First-principles data

## tetragonal Ni6SbTe2 (I4mm, No. 107)
PBEsol results
lattice constant a: 3.763 angstrom
lattice parameter c: 18.84 angstrom
crystal density: 9.078 g/cm^3
mean NN distance: 2.521 angstrom
shortest Te–neighbor distance in the first coordination shell: 2.468 angstrom
maximum first-shell Te–neighbour separation r_max: 2.662 angstrom

## orthorhombic ordered W0.6Mo0.4 (Fmmm, No. 69), -3.6% biaxial strain parallel to (100), zero out-of-plane strain
PBEsol results
mean NN distance: 2.658 angstrom
shortest Mo–neighbor distance in the first coordination shell: 2.657 angstrom
maximum first-shell Mo–neighbour separation r_max: 2.660 angstrom

## monoclinic ordered Hf0.5Zr0.5N (C2/m, No. 12), under +3.6% shear between [100] and [010]
PBE results
theoretical band gap: 0.00 eV

## tetragonal Na2SbNbO6 (P4/mmm, No. 123)
GW (G0W0 from PBE) results
theoretical minimum direct band gap: 3.276 eV

## monoclinic CoCuAl5 (Cm, No. 8)
LAK results
remark: doubtful: it includes the strain energy of another functional's geometry
formation enthalpy: -0.12 eV atom⁻¹

## tetragonal TaRuRhAl (P4mm, No. 99)
PBE results
density of states within about 0.2 eV of the Fermi energy: 0.582 states/eV per atom
mean Fermi velocity ⟨v_F⟩: 4.264 10⁵ m/s

## orthorhombic Y2AlSi2 (Immm, No. 71), (001)-plane biaxial strain: +0.75%
PBEsol results
density of states within about 0.2 eV of the Fermi energy: 0.480 states/eV per atom
strain energy: 1.204 meV/atom
mean in-plane normal stress in the tension-positive convention: 1.341 GPa

## L10 NiCu
PET-OMat-S (machine-learned potential) results
volume: 11.2 A^3/atom

## tetragonal B2PN (P-4m2, No. 115)
GFN1-xTB (tight binding) results
volume: 8.9 A^3/atom

## monoclinic ordered Mg0.5Zn0.5O (Cm, No. 8), [001] axis strained by +4.5%, remaining dimensions unchanged
r2SCAN results
remark: doubtful: it includes the strain energy of another functional's geometry
strain energy: 29.57 meV/atom

## α-GeSe (Pnma, No. 62), (100)-plane biaxial strain: -2%
rev-vdW-DF2 results
volume: 22.8 A^3/atom
measured: unstrained GeSe (Pnma): volume 22.57 Å³/atom (diffraction)

## hexagonal Pt6Ge2Si (P-62m, No. 189), [1-100] axis strained by +2%, remaining dimensions unchanged
SevenNet-0 (machine-learned potential) results
strain energy: 1.236 meV/atom
axial stress under uniaxial loading (tensile positive): 2.436 GPa